Simulation summary

When tetragonal ErCu₂Ga₂ (I4/mmm, No. 139) is calculated with r²SCAN, the ratio of the second-largest to the largest principal plasma energy is 0.82, the solar absorption efficiency of a flat surface is 33 %, the luminous transmittance in daylight (10 nm film) is 50 %, the −ε_1/ε_2 at 633 nm is 1.21, the reflectance at 633 nm is 71 % and the polarised reflectance contrast ΔR at 633 nm is 15 points.

When rhombohedral K₂Ta₁₅O₃₂ (R3̄, No. 148) is calculated with r²SCAN, the average volume per atom is 12.8 Å³/atom.

When orthorhombic K₂Zn₆O₇ (Pnnm, No. 58) (non-spin-polarized) is calculated with r²SCAN, the average volume per atom is 13.1 Å³/atom. Measurements on K2Zn6O7 (P42nm) find a volume of 13.20 Å³/atom (diffraction).

When orthorhombic Zr₄Ni₃Rh (Pmm2, No. 25) is calculated with r2SCAN, from the Fermi surface, the mean plasma energy ħω_p is 3.35 eV.